* AuIn2Sn2(001) surface (C2/m, #12), 6.4 Å film: PBE calculated bandgap energy 0.0 eV
* Al6P5As (P-4m2, #115), neutral arsenic antisite on the phosphorus site (site 3 of 3), 48-atom cell, from the pure elements: PBEsol energy of formation 0.3 eV
* lanthanum lutetium oxide(010) surface (P21/m, #11), 7.5 Å film: HSE06@PBE calculated E_g^dir 4.749 eV; vs measured: LaLuO3 (Pnma): optical gap 5.6 eV (at an unstated temperature, on a single crystal)
* Li5Cl3Br2 (R-3m, #166): LDA heat of formation -1.9 eV/atom
* Al3PAs2 (Imm2), neutral As-on-P antisite, 30-atom cell, from the pure elements: r2SCAN energy of formation 0.2 eV
* hafnium ditelluride (P-3m1, #164), ultrathin sheet, 1 layer: LDA D(E) averaged from about 0.2 eV below to about 0.2 eV above E_F 0.302 states/eV per atom
* YSc2InN4 (I4/mmm): PBEsol (remark: doubtful) one-third of the trace of the high-frequency dielectric tensor 10.41
* Ge3Si3N8 (C2, #5), neutral germanium vacancy (site 1 of 2), 28-atom cell, from the pure elements: AM05 (remark: doubtful: it includes the strain energy of another functional's geometry) energy of formation 8.4 eV
* Rh2Al9, film, in (001) orientation,, about 9 Å thick, with Ni for the outermost Al: PBEsol nearest-neighbor distance averaged over all atoms 2.370 angstrom, out-of-plane distance between the outermost atoms 6.738 angstrom, separation between a replacement atom and the closest atom in the rest of the thin film 2.249 angstrom
* GaAl5P6 (P3m1), neutral Al vacancy (site 3 of 5), 36-atom cell: PBE max. atomic spin moment m_s 0.190 Bohr magnetons
* MoAl5 (P6322, #182), neutral aluminum antisite on the molybdenum site, 48-atom cell: SCAN D(E) averaged from about 0.4 eV below to about 0.4 eV above E_F 0.272 states/eV per atom
* β-Si3N4 (P63/m), (0001) surface, 4.4 Å film: PBEsol VBM depth below vacuum 5.9 eV
* rhombohedral chromium(III) bromide: rev-vdW-DF2 calculated bandgap energy 1.3 eV; vs measured: optical gap 1.68 eV (4.2 K, optical absorption)
* Sc4AlN5 (C2/m, #12), neutral nitrogen vacancy (next to 6 Sc), 30-atom cell: PBE average displacement of first-nearest-neighbor atoms away from the defect site 0.074 angstrom, displacement d_max of the most displaced host atom 0.084 angstrom
* TiSSe, neutral sulfur antisite on the selenium site in a sheet, 36-atom cell, from the pure elements: PET-MAD-S 1.6 (machine-learned potential) energy of formation -0.3 eV
* Na2BaMgN2O8 (P-3, #147): PBE Voigt–Reuss–Hill shear modulus 39.05 GPa, VRH Young's modulus 98.44 GPa, elastic stiffness constant C11 149.5 GPa, elastic stiffness constant C12 67.29 GPa, elastic stiffness constant C13 38.73 GPa, elastic stiffness constant C33 76.45 GPa
* Ni (Im-3m): WC calculated bandgap energy 0.0 eV; vs measured: Ni (Fm-3m): band gap 0 eV (a metal, no gap)
* NiP2, (001) film, about 14 Å thick, with Se for the outermost P: PBEsol D(E) averaged from about 0.2 eV below to about 0.2 eV above E_F 0.345 states/eV per atom
* Mg3ZnO4 (R-3m), (11-20) surface, 7.6 Å film: PBE calculated E_g^dir 1.263 eV
* HfTiNbN3 (Imm2), neutral Nb-on-Ti antisite, 30-atom cell: PBEsol average displacement of first-nearest-neighbor atoms away from the defect site 0.052 angstrom, displacement d_max of the most displaced host atom 0.066 angstrom
* GeSn2SiO8 (P3, #143): PBE+D3 m_e* 0.51 m_0
* ZnAl6 (R-3m): LAK D(E) averaged from about 0.4 eV below to about 0.4 eV above E_F 0.311 states/eV per atom
* chalcopyrite silver thiogallate(110) surface, 6.0 Å film: r2SCAN electron affinity (EA) 3.8 eV
* 3R-molybdenum diselenide: PET-MAD-S 1.6+D3(BJ) (machine-learned potential) elastic stiffness constant C44 16.01 GPa
* Ti2PBr (P-6m2, #187): PBE bulk elastic modulus 82 GPa
* BiSbTe3 (R3m, #160), ultrathin sheet, 1 layer: PBE+D3(BJ) electron affinity (EA) 4.2 eV
* SnSiGe2(11-20) surface (R3m, #160), 6.2 Å film, hydrogen-capped: PBEsol electron affinity (EA) 3.4 eV
* SnSiO4 (Cmmm), Cl substituting for O (4-fold site), 1 in 16: r2SCAN+rVV10 (remark: doubtful: it includes the strain energy of another functional's geometry) substitution energy 4.1 eV
* MgCoO2(100) surface (Pmn21, #31), 4.9 Å film: PBE+U (remark: not the ground state) VBM depth below vacuum 4.0 eV
* CuBiOTe (P4/nmm, #129): PBE mean atomic volume 20 Å³/atom
* RuIr, film, in (0001) orientation,, about 9 Å thick ({0001} on the underlying hexagonal axes), with Ag for the outermost Ir: PBEsol nearest-neighbor distance averaged over all atoms 2.613 angstrom, out-of-plane distance between the outermost atoms 6.769 angstrom, separation between a replacement atom and the closest atom in the rest of the thin film 2.865 angstrom
* Pb2STe (R-3m, #166), neutral tellurium antisite on the lead site, 28-atom cell: PBEsol calculated energy separation between the highest filled and lowest empty states 0.030 eV